Calculated properties

| Compound | Symmetry | Case | Method | Remark | Result | experimental value |
|---|---|---|---|---|---|---|
| ilmenite-type ZnSnO3 | R-3 | - | r2SCAN+rVV10 | - | enthalpy of formation -1.8 eV atom⁻¹ | - |
| ordered Hg0.5Cd0.5Se0.25Te0.75 | Fmm2 | - | r²SCAN | - | volume per atom 34 Å^3/atom | - |
| BeNaAgSiSe4 | I-4 | uniaxial [110] strain of -2.4%, laterally clamped | GGA-PBEsol | - | strain energy E_s 2.979 meV atom⁻¹; uniaxial normal stress (compression negative) -1.789 GPa | - |
| ordered Sc0.75Al0.25N | I4/mmm | at 5 GPa | HSE12s | - | calculated electronic band gap 1.5 eV | - |
| trimanganese silicide | Fm-3m | - | r2SCAN+rVV10 | doubtful: the run may have ended in a false, metastable or unconverged electronic or spin state | magnetization M 0.8 μ_B/atom | - |
| BaSr2MgTe4 | P2/m | - | GGA-PBEsol | - | B_0 37 GPa | - |
| SnCdS2 | P-3m1 | - | rSCAN | - | m_e* 0.28 m_0 | - |
| Zr2Pt | Immm | - | DFT-LDA | - | DOS within ~0.4 eV of E_F 0.647 states/eV per atom | - |
| fergusonite lanthanum orthoniobate | - | uniaxial strain ∥ [001]: -1.6% | HSE | - | calculated min. direct gap 5.397 eV | unstrained LaNbO4 (monoclinic fergusonite, C2/c): band gap = 4.35 eV (powder, UV-vis diffuse reflectance) |
| TiZn2Ge | C2/m | - | BEEF-vdW | - | DOS within ~0.4 eV of E_F 0.420 states/eV per atom | - |
| Sr2Ir3Cu | R-3m | - | vdW-DF-cx | - | DOS within ~0.2 eV of E_F 1.020 states/eV per atom | - |
| LaPdZnGe2 | I-4m2 | (110) in-plane biaxial strain of -2% | r²SCAN | - | wavenumber of the lowest-lying optical phonon at the Brillouin zone centre (negative if imaginary) 27.36 cm⁻¹ | - |
| ZrIr2Pt | P4/mmm | - | r²SCAN | without LO-TO splitting | highest phonon wavenumber at q = 0 (without LO–TO splitting) 202 cm⁻¹ | - |
| In4P2BiSb | P3m1 | - | SOGGA | - | volume per atom 30 Å^3/atom | - |
| NbPdAl | P63/mmc | - | r²SCAN | - | volume per atom 16 Å^3/atom | - |
| BaPd2Sn2 | C2/m | uniaxial strain ∥ [100]: +0.8% | GGA-PBEsol | - | wavenumber of the lowest-lying optical phonon at the Brillouin zone centre (negative if imaginary) 54.80 cm⁻¹ | - |
| La6MoO12 | R-3 | at 6 GPa | DFT-LDA | - | calculated electronic band gap 2.4 eV | - |
| cobalt monosilicide | Immm | [010]–[001] shear strain: +1.12% | HISS | - | DOS within ~0.2 eV of E_F 0.154 states/eV per atom; mean Fermi speed 6.153 10⁵ m/s; strain energy E_s 0.676 meV atom⁻¹; shear stress τ 1.766 GPa | - |
| AlCo3Pt2 | P2/m | - | r²SCAN | doubtful: the cell isn't fully relaxed | wavenumber of the lowest-lying optical phonon at the Brillouin zone centre (negative if imaginary) 58.46 cm⁻¹ | - |
| TiMoGe4 | C2/m | using the VMoGe4 cell parameters | r²SCAN | - | intrinsic resistivity at 300 K 15 uOhm cm | - |
| CaMg2P2 | P-3m1 | - | r²SCAN | - | lattice constant a 4.228 Å; c 6.952 Å; density 2.324 g/cm^3; average nearest-neighbor distance ⟨d_NN⟩ 2.651 Å | - |
| B3N2P | R32 | - | r2SCAN+rVV10 | - | enthalpy of formation -0.7 eV atom⁻¹ | - |
| LiSe2 | P21/c | - | PET-MAD-S 1.6 (machine-learned potential) | without LO-TO splitting | highest phonon wavenumber at q = 0 (without LO–TO splitting) 356 cm⁻¹ | - |
| ordered Zr2Ge0.5Si0.5 | I422 | (100) in-plane biaxial strain of -3% | r²SCAN | - | volume per atom 19 Å^3/atom | - |
| La2TeH4 | R-3m | - | MACE-MPA-0 (machine-learned potential) | - | elastic modulus C44 25.76 GPa; ν_VRH 0.231; longitudinal sound speed in the polycrystalline material 4.401 km/s; transverse elastic wave velocity in the polycrystal 2.603 km/s; θ_D from elastic constants 335.1 K | - |
| MgAl2HfO6 | R3 | on the lattice of MgSc2HfO6 | DD-RSH-CAM | - | calculated min. direct gap 7.257 eV | - |
| CsScS2O8 | P-3m1 | - | GGA-PBEsol | without LO-TO splitting | highest phonon wavenumber at q = 0 (without LO–TO splitting) 1234 cm⁻¹ | - |
| TiV3C4 | Pmm2 | - | r2SCAN-L | - | enthalpy of formation -0.1 eV atom⁻¹ | - |
| SrBiSbSnO6 | R3 | - | B1WC | doubtful: it includes the strain energy of another functional's geometry | mixing enthalpy with respect to R3 SrBi2SnO6 and R3 SrSb2SnO6 32.58 meV atom⁻¹ | - |
| RbKZnO2 | I4mm | - | GGA-PBEsol | - | volume per atom 21 Å^3/atom | - |
| IrCu2Al | F-43m | - | BEEF-vdW | - | enthalpy of formation -0.3 eV atom⁻¹ | - |
| Ta2GaC MAX phase | P63/mmc | (0001) in-plane biaxial strain of +2.4% | HSE | - | wavenumber of the lowest-lying optical phonon at the Brillouin zone centre (negative if imaginary) 65.17 cm⁻¹ | - |